{"compound": "Ba5Bi2O9(O2)", "space_group": "C2", "system": "(001) surface, ending in half a plane of O over Ba, O and O, from the bulk band edges", "method": "r²SCAN", "electron affinity [eV]": 1.60}
{"compound": "Ag2SnTe2Se", "space_group": "Cmc21, orthorhombic", "system": "V_Sn defect", "method": "r²SCAN+rVV10 with HSE06 band edges", "transition level above valence band (0/-1) [eV]": 0.39, "transition level below conduction band (0/-1) [eV]": 0.14}
{"compound": "weberite Ca2Sb2O7", "system": "Ca_Sb defect, site 4d at 0.25 0.25 0.75", "method": "r²SCAN with HSE06 band edges", "remark": "further charges may be stable", "transition level above valence band (-2/-3) [eV]": 1.97, "transition level below conduction band (-2/-3) [eV]": 1.81}
{"compound": "AuCl", "space_group": "I41/amd, tetragonal", "system": "H_i defect, in the growth that favours it most", "method": "r²SCAN+rVV10 with HSE06 band edges", "formation energy with Fermi level in mid gap [eV]": 1.70}
{"compound": "Ti3Sn7O20", "space_group": "Cmmm, orthorhombic", "method": "r²SCAN with HSE06 band edges", "remark": "only lower bounds", "p type limit above valence band [eV]": 0.95, "n type limit below conduction band [eV]": -0.34}
{"compound": "Ruddlesden-Popper K3Zn2F7(001) surface", "system": "outermost layer F, subsurface K, from the bulk band edges", "method": "r²SCAN", "electron affinity [eV]": 0.71}
{"compound": "Sr3GeO5", "space_group": "P4/ncc", "system": "As on Ge's site", "method": "r²SCAN with HSE06 band edges", "transition level above valence band (+1/-1) [eV]": 3.16, "transition level below conduction band (+1/-1) [eV]": 1.47}
{"compound": "BaSrTi2O6", "space_group": "I4mm, tetragonal", "system": "pair of Ba_Sr and Sr_Ba antisite defects, charge: 0", "method": "r²SCAN", "energy to exchange two nearby atoms [eV]": -0.14}
{"compound": "Ca3Si8P14", "space_group": "P21/c, monoclinic", "method": "r²SCAN", "nearest neighbours (P–P) [Å]": 2.19, "nearest neighbours (Si–P) [Å]": 2.22, "nearest neighbours (Ca–P) [Å]": 2.92}
{"compound": "InAl2P3", "space_group": "Cc, monoclinic", "system": "Mg_In defect", "method": "DD-RSH-CAM", "transition level above valence band (0/-1) [eV]": 0.07, "transition level below conduction band (0/-1) [eV]": 2.40}
{"compound": "K2Zn(H2P2O7)2·2H2O", "space_group": "P-1, triclinic", "system": "N_O defect, site 2i at 0.24 0.49 0.83", "method": "r²SCAN with HSE06 band edges", "transition level above valence band (0/-1) [eV]": 2.61, "transition level below conduction band (0/-1) [eV]": 4.53}
{"compound": "Ga5As3Se3", "space_group": "Pmm2", "system": "interstitial As, in the growth that favours it most", "method": "r²SCAN+rVV10 with HSE06 band edges", "remark": "further charges may be stable", "formation energy with Fermi level at valence band top (charge +2) [eV]": 1.27, "formation energy with Fermi level at valence band top (charge +1) [eV]": 1.57, "formation energy with Fermi level at valence band top (charge 0) [eV]": 2.37, "formation energy with Fermi level at valence band top (charge -1) [eV]": 3.27}
{"compound": "CH6CaN2O10Re2", "space_group": "P-1, triclinic", "method": "HSE06", "calculated layer band gap [eV]": 5.31}
{"compound": "BaP8(001) surface", "space_group": "P-1, triclinic", "system": "outermost layer P, subsurface P and BaP", "method": "r²SCAN", "surface energy [J/m²]": 0.54}
{"compound": "BaAgSF(101) surface", "space_group": "P4/nmm, tetragonal", "system": "outermost layer S, subsurface AgF, from the bulk band edges", "method": "HSE06", "ionization energy [eV]": 5.50}
{"compound": "HgIn4As4Se", "space_group": "R3m, rhombohedral", "system": "Mn_In defect, site 3a at 0 0 0.6", "method": "r²SCAN+rVV10 with HSE06 band edges", "transition level above valence band (0/-1) [eV]": 0.09, "transition level below conduction band (0/-1) [eV]": 0.22}
{"compound": "covellite CuS", "space_group": "P63/mmc", "system": "(10-11) surface, ending in Cu (out of CuS) over Cu, CuS2, CuS2, Cu, CuS and CuS", "method": "r²SCAN", "work function [eV]": 5.14}
{"compound": "Ba2Nb5O9", "space_group": "P4/mmm, tetragonal", "system": "dilute limit of Cu doping", "method": "r²SCAN", "remark": "it replaces Nb", "heat of solution at saturation [eV]": 2.06, "change of volume [Å³ per solute atom]": 0.5}
{"compound": "β-BiNbO4(001) surface", "system": "outermost layer O, subsurface Bi, from the bulk band edges", "method": "r²SCAN", "ionization energy [eV]": 7.00}
{"compound": "zeta-Cu10Sn3", "space_group": "P63/m, hexagonal", "method": "r²SCAN", "volume [Å³ per atom]": 13.8, "measured": "volume = 14.02 Å³/atom (diffraction)"}
{"compound": "L12 Mn3Ir(110) surface", "system": "outermost layer half a layer of MnIr, subsurface 2 Mn", "method": "r²SCAN", "work function [eV]": 4.15}
{"compound": "Co6Al5Si(010) surface", "space_group": "Cmmm, orthorhombic", "system": "outermost layer Co2Al2, subsurface Co2AlSi", "method": "r²SCAN", "tensile surface stress averaged over directions [N/m]": 2.8}
{"compound": "diamond (C)", "system": "nearest-neighbor Ge_C–Si_C pair", "method": "HSE06", "transition level above valence band (+1/0) [eV]": 0.48, "transition level below conduction band (+1/0) [eV]": 4.83}
{"compound": "Cu2ZnSnTe3Se", "space_group": "Cm, monoclinic", "method": "r²SCAN+rVV10", "nearest neighbours (Cu–Se) [Å]": 2.41, "nearest neighbours (Zn–Se) [Å]": 2.48, "nearest neighbours (Cu–Te) [Å]": 2.55, "nearest neighbours (Sn–Se) [Å]": 2.62}
{"compound": "orthorhombic Al2Mo3O12", "method": "r²SCAN", "nearest neighbours (Mo–O) [Å]": 1.76, "nearest neighbours (Al–O) [Å]": 1.87}
{"compound": "monoclinic HfO2", "system": "nearest-neighbor Si_Hf–O_i pair", "method": "r²SCAN", "remark": "some electrons of Si_Hf–O_i(-4) may be the host's own; Si_Hf–O_i(-4) may not be converged; some electrons of Si_Hf(-2) may be the host's own", "binding energy (positive if they attract) (Si_Hf(-2) + O_i(-2) → Si_Hf–O_i(-4)) [eV]": -0.03}
{"compound": "BaZnAsF", "space_group": "P4/nmm, tetragonal", "system": "small hole polaron", "method": "r²SCAN", "remark": "no self-trapped carrier was found", "trapping energy [eV]": 0.00}
{"compound": "BaBiO(BO3)", "space_group": "Pnma, orthorhombic", "system": "(100) facet, outermost layer BiO3B, subsurface O", "method": "r²SCAN", "outer atoms move out from slab middle (B) [Å]": -0.26, "outer atoms move out from slab middle (Bi) [Å]": 0.04}
{"compound": "Zn3P2S8", "space_group": "P-4n2, tetragonal", "system": "H_i defect, in the growth that favours it most", "method": "r²SCAN with HSE06 band edges", "formation energy with Fermi level at valence band top (charge +1) [eV]": -0.25, "formation energy with Fermi level at valence band top (charge 0) [eV]": 1.91, "formation energy with Fermi level at valence band top (charge -1) [eV]": 3.67}
{"compound": "Sc2AsS(10-11) surface", "space_group": "R-3m, rhombohedral", "system": "outermost layer half a layer of S, subsurface Sc", "method": "r²SCAN", "tensile surface stress averaged over directions [N/m]": 0.6}
{"compound": "Cu6Hg3As4S12", "space_group": "R3", "system": "Ge on As's site, site 3a at 0 0 0.31", "method": "HSE06", "transition level above valence band (0/-1) [eV]": 0.04, "transition level below conduction band (0/-1) [eV]": 1.21}
{"compound": "Cu2InAlSe4", "space_group": "I-42m, tetragonal", "system": "V_In defect", "method": "r²SCAN with HSE06 band edges", "remark": "further charges may be stable", "transition level above valence band (+1/-1) [eV]": 0.10, "transition level below conduction band (+1/-1) [eV]": 1.07, "transition level above valence band (-1/-2) [eV]": 0.40, "transition level below conduction band (-1/-2) [eV]": 0.78, "transition level above valence band (-2/-3) [eV]": 0.83, "transition level below conduction band (-2/-3) [eV]": 0.35}